According to DFT (r2SCAN), Zr₂V₃Al (R3̄m) has a lattice parameter a of 5.084 Å and a lattice constant c of 13.58 Å. At the DFT (r2SCAN) level, a Si atom occupying a C lattice site (next to 1 Al) in Y₅Al₃C₄ (P4/mbm) (1/16 substitution) shows a lattice parameter a of 11.00 Å, a lattice constant c of 3.538 Å, a mean dopant–nearest-neighbour distance of 2.360 Å and a relative change in mean atomic volume of 2.378 %. At the hybrid DFT (HSE06) level, InAl₂PSb₂ (Cm) shows a lattice parameter a of 7.402 Å, a lattice constant b of 4.278 Å, a lattice constant c of 10.59 Å, a density of 4.388 g/cm^3, a mean NN distance of 2.596 Å and an average distance from P to its 4 nearest neighbors of 2.550 Å. According to DFT (PBEsol), Pd₃NiCu₂ (P4/mmm) has a lattice parameter a of 2.924 Å, a lattice constant c of 9.042 Å, a density of 10.85 g/cm^3, a mean NN distance of 2.553 Å and a shortest nearest-neighbor distance of 2.544 Å. At the DFT (PBEsol) level, a B atom occupying a C lattice site in Ge₂Si₅C (Amm2) (1/4 substitution) shows a lattice parameter a of 3.647 Å, a lattice constant b of 7.499 Å, a lattice constant c of 10.59 Å, a mean dopant-site bond length (CN = 4) of 2.149 Å and a relative change in mean atomic volume of 0.438 %. At the DFT (r2SCAN) level, Na2SrSnI6 (R3) shows a lattice parameter a of 8.074 Å and a lattice constant c of 22.07 Å. According to DFT (r2SCAN), W substituting for Zr (site 2 of 3) in Hf5Zr3C8 (P3m1) (1 in 9) has a lattice parameter a of 3.311 Å, a lattice constant c of 21.11 Å, a mean dopant-site bond length (CN = 6) of 2.236 Å and a relative change in mean atomic volume of -1.087 %. At the DFT (r2SCAN) level, CsCl-type VRu shows a lattice parameter a of 2.986 Å, a density of 9.481 g/cm^3, a mean NN distance of 2.586 Å and a shortest nearest-neighbor distance of 2.586 Å. When it is measured, a = 3.003 Å (polycrystal, X-ray diffraction). At the DFT (r2SCAN) level, PdZn₈ (I4/mmm) shows a lattice parameter a of 8.159 Å and a lattice constant c of 3.757 Å. At the DFT (r2SCAN) level, a Te atom occupying an As lattice site (site 4 of 4) in Ga₅AlN₂As₄ (Cm) (1/12 substitution) shows a lattice parameter a of 16.11 Å, a lattice constant b of 3.779 Å, a lattice constant c of 7.598 Å, a mean dopant-site bond length (CN = 4) of 2.630 Å and a relative change in mean atomic volume of 2.221 %. According to DFT (r2SCAN), a Hg atom occupying a Ga lattice site in RuCoGaGe (F4̄3m) (1/8 substitution) has a lattice parameter a of 5.913 Å, a mean dopant-site bond length (CN = 8) of 2.658 Å and a relative change in mean atomic volume of 1.565 %. According to DFT (r2SCAN), Ga₄AlSb₅ (I4̄) has a lattice parameter a of 9.712 Å and a lattice constant c of 6.142 Å.